Calculated properties

DFT (LDA) run on FeAl in Pm-3m finished: bulk modulus = 203 GPa [experiment: bulk modulus = 152 GPa]
DFT (LDA) run on wurtzite InAs finished: bulk modulus = 59 GPa [experiment: InAs (cubic, F-43m): bulk modulus = 58 GPa]
MACE-MPA-0 (machine-learned potential) run on KBiO2 in R-3m finished: bulk modulus = 67 GPa
PET-OMAD-S (machine-learned potential) run on TiSiC2 in R3m finished: bulk modulus = 180 GPa
PBE+D3(BJ) run on InGa3Se4 in P3m1 finished: bulk modulus = 30 GPa
PET-OMat-S (machine-learned potential) run on KEuPd5Zn5 in Cmm2 finished: bulk modulus = 78 GPa
PET-OMat-S (machine-learned potential) run on TiRhCoAl in Pmmm finished: bulk modulus = 173 GPa
AM05 run on L21 Ru2FeSn finished: bulk modulus = 227 GPa
rVV10 run on SnCl2 in P-3m1 finished: bulk modulus = 20 GPa [experiment: SnCl2 (cotunnite, Pnma): bulk modulus = 27.9 GPa (300 K, high-pressure powder XRD)]
SevenNet-l3i5 (machine-learned potential) run on TiAl3N4 in P-43m finished: bulk modulus = 153 GPa
DFT-PBE run on Mg2CdSbCl3 in P4/mmm, on the lattice of Mg2CdAsCl3 finished: bulk modulus = 67 GPa
DFT-PBEsol run on Ta2NbGe3 in P-3m1 finished: bulk modulus = 162 GPa
DFT-PBEsol run on NbTaC2 in P4/mmm finished: bulk modulus = 334 GPa
DFT-r2SCAN run on ordered Ti0.5Zr0.5C in P4/mmm finished: bulk modulus = 238 GPa
DFT-PBEsol run on ScIrSb in P-62m finished: bulk modulus = 159 GPa
MACE-MPA-0 (machine-learned potential) run on Cu6InSn in P4/mmm finished: bulk modulus = 111 GPa
DFT (LDA) run on α-cristobalite GeO2 finished: bulk modulus = 26 GPa [experiment: GeO2 (rutile, P42/mnm): bulk modulus = 258.85 GPa (293 K, adiabatic, Hill average of single-crystal constants, ultrasonic pulse)]
MACE-MPA-0+D3(BJ) (machine-learned potential) run on Hf2ZrSnS8 in P2/m finished: bulk modulus = 45 GPa
GFN1-xTB (tight binding) run on NbMoS2Se2 in P-6m2 finished: bulk modulus = 48 GPa
PET-OMat-S (machine-learned potential) run on GeSSe in Imma finished: bulk modulus = 44 GPa
r2SCAN+rVV10 run on ZrPdS4 in P2/m finished: bulk modulus = 38 GPa
Stillinger-Weber (force field) run on ordered HgS0.4Se0.4Te0.2 in I-4m2 finished: bulk modulus = 54 GPa
DFT-PBEsol run on PbNbO3 in Pm-3m finished: bulk modulus = 200 GPa
PET-OMAD-S+D3(BJ) (machine-learned potential) run on cubic CaTiO3 finished: bulk modulus = 190 GPa [experiment: CaTiO3 (orthorhombic perovskite, Pnma): bulk modulus = 170.9 GPa (single crystal, single-crystal XRD equation of state)]